γ-CuMoO4: calculated and measured properties

Volume
- calculated, HSE06: 13.11 Å³/atom
- calculated, r²SCAN+U: 12.79 Å³/atom
- calculated, r²SCAN: 12.74 Å³/atom
- experiment: 12.68 Å³/atom (diffraction)